Calculated properties

formula  symmetry  functional  cell volume per atom [A^3/atom]  observed
β-trisilicon tetranitride  P6_3/m  GFN1-xTB (tight binding)  11  volume = 10.42 Å³/atom (diffraction)
LaInBi  I4_1md  r2SCAN+rVV10  32  -